Simulation summary

rutile GeO2, uniaxially strained by +1% along [001] by GW (G₀W₀@PBE) -> theoretical direct band gap 3.174 eV; vs observed: unstrained GeO2 (rutile, P42/mnm): band gap = 4.6 eV (single crystal, spectroscopic ellipsometry)
alpha-MoTe2, (0001) in-plane biaxial strain of +2%, no out-of-plane cell relaxation by HSE06@PBE -> theoretical direct band gap 1.371 eV; vs observed: MoTe2 (P63/mmc): smallest direct gap = 1.06 eV (roughly, as the A exciton's energy, at an unstated temperature, by spectroscopic ellipsometry, on exfoliated multilayer flakes)
MgCd2Te3 (P3m1), +2.4% uniaxial strain along [11-20] by HSE06@PBE -> theoretical direct band gap 1.714 eV
Sn3N4 (P31c, #159) by HSE06 -> theoretical direct band gap 1.563 eV; vs observed: Sn3N4 (γ, spinel, Fd-3m): band gap = 1.55 eV
r-BN (R3m, #160) by LDA -> theoretical direct band gap 4.593 eV; vs observed: BN (hexagonal layered, P63/mmc): smallest direct gap = 6.36 eV (film, 300 K, photocurrent excitation spectroscopy)
Sr3GeS (P3m1), +3% biaxial strain in the (0001) plane, other dimensions held by AM05 -> theoretical direct band gap 0.732 eV
Zn2InAlO5 (P6_3/mmc, #194), (0001) biaxial strain, ε = -1% by PBEsol -> theoretical direct band gap 1.557 eV
ordered SrHf0.5Zr0.5O3 (Fm-3m, #225), P = 5 GPa by r2SCANh -> theoretical direct band gap 5.016 eV